## ordered Sn0.5Ge0.5 (space group P-3m1, No. 164), external pressure of 4 GPa
r2SCAN results
min. optical phonon freq. at Γ (imag. as negative): 30.55 1/cm

## lanthanum aluminum selenide (LaAlSe2) (space group Pmn2_1, No. 31)
PBEsol+D3 results
atomic volume: 23.4 A^3/atom

## SnGeSi6 (space group P-42m), -1.2% biaxial strain in the (001) plane
PET-OMAD-S (machine-learned potential) results
remark: without LO-TO splitting
maximum zone-center phonon frequency (no LO-TO splitting): 472 1/cm

## Rb3ClI2 (space group P-3m1, No. 164)
r2SCAN+D4 results
harmonic mean of the directional hole effective masses: 1.475 m_0

## ordered ZnSe0.25Te0.75 (space group Amm2, No. 38)
Stillinger-Weber (force field) results
atomic volume: 26.9 A^3/atom

## Ir3Al5 (space group P2/m)
rev-vdW-DF2 results
heat of formation: -0.55 eV/atom

## Al2Ga4N3P3 (space group C222, No. 21)
PBEsol results
G_VRH: 64.55 GPa
Young's modulus E in the Hill approximation: 164.2 GPa
Poisson's ratio (Hill): 0.272
hardness (Vickers, empirical estimate): 9.747 GPa
aggregate compressional wave velocity V_P: 6.952 km s⁻¹
S-wave velocity of the polycrystalline material: 3.891 km s⁻¹

## TlIO3 (space group R3m, No. 160)
PBEsol results
atomic volume: 17.7 A^3/atom

## TiPdNiAl intermetallic (space group F-43m, No. 216)
MACE-MPA-0 (machine-learned potential) results
aggregate compressional wave velocity V_P: 5.051 km s⁻¹
S-wave velocity of the polycrystalline material: 1.973 km s⁻¹
Debye temperature from elastic constants: 276.0 K

## InBN2 (space group P-4m2, No. 115), external pressure of 3 GPa
r2SCAN results
atomic volume: 9.9 A^3/atom

## LiMgCuSn intermetallic (space group F-43m, No. 216), with the lattice vectors of LiMgPtSn
r2SCAN results
intrinsic resistivity at 300 K: 14.7 μΩ cm

## SrFe2C2 (space group I4/mmm)
r2SCAN results
electronic density of states near the Fermi level (within about 0.2 eV): 0.549 states/eV per atom

## PdTe2 (space group Pnnm)
HSE06 results
remark: doubtful: it relaxed to a cell whose proportions differ from the given one's by over 8%
atomic volume: 25.8 A^3/atom
expt.: PdTe2 (P-3m1): volume 23.90 Å³/atom (113 K, diffraction)

## Hf2V3Ni intermetallic (space group R-3m, No. 166), with the lattice vectors of Ta2V3Ni
r2SCAN results
electronic density of states near the Fermi level (within about 0.2 eV): 0.845 states/eV per atom

## Ru4NiAu (space group P4/mmm)
PBEsol results
c13: 207.0 GPa
c33: 351.5 GPa
c44: 139.1 GPa
maximum site-projected spin moment: 0.293 μB
Poisson's ratio (Hill): 0.294
aggregate compressional wave velocity V_P: 5.696 km s⁻¹

## lithium copper vanadium sulfide (LiCu2VS4) (space group P-42m, No. 111)
PET-OMat-S (machine-learned potential) results
G_VRH: 10.69 GPa
Young's modulus E in the Hill approximation: 28.21 GPa
c11: 84.68 GPa
c12: 11.30 GPa
c13: 5.58 GPa
c33: 37.69 GPa

## HgCu4 intermetallic (space group I4/m, No. 87), under uniaxial strain of +2% in the [110] direction, other dimensions fixed
r2SCAN+SOC results
electronic density of states near the Fermi level (within about 0.2 eV): 0.278 states/eV per atom

## La2SbO2 (space group I4/mmm, No. 139)
HSE06 results
electronic density of states near the Fermi level (within about 0.4 eV): 0.148 states/eV per atom
highest Gamma-point phonon wavenumber of the calculated cell: 540.4 1/cm

## full-Heusler AlFeCo2, -3% isotropic strain within the (001) plane
SevenNet-0 (machine-learned potential) results
energy relative to the unstrained structure: 9.206 meV/atom
average of the two in-plane principal stresses (tension taken as positive): -4.070 GPa

## sodium calcium lutetium hydride (NaCaLuH6) (space group P-6, No. 174), external pressure of 2.5 GPa
r2SCAN results
atomic volume: 10.3 A^3/atom

## Zn4SSe2Te (space group Pmm2, No. 25)
HSE06 results
heat of formation: -0.80 eV/atom

## C15 TaV2 (space group Fd-3m), -1% uniaxial strain along [110]
LDA results
electronic density of states near the Fermi level (within about 0.2 eV): 1.517 states/eV per atom

## MgLa2Y intermetallic (space group P4/mmm, No. 123)
LDA results
heat of formation: -0.02 eV/atom

## C2HgN2 (space group I-42d, No. 122), external pressure of 2 GPa
HSE06+D3(BJ) results
atomic volume: 17.9 A^3/atom
expt.: C2HgN2 (I-42d) at ambient pressure: volume 20.64 Å³/atom (diffraction)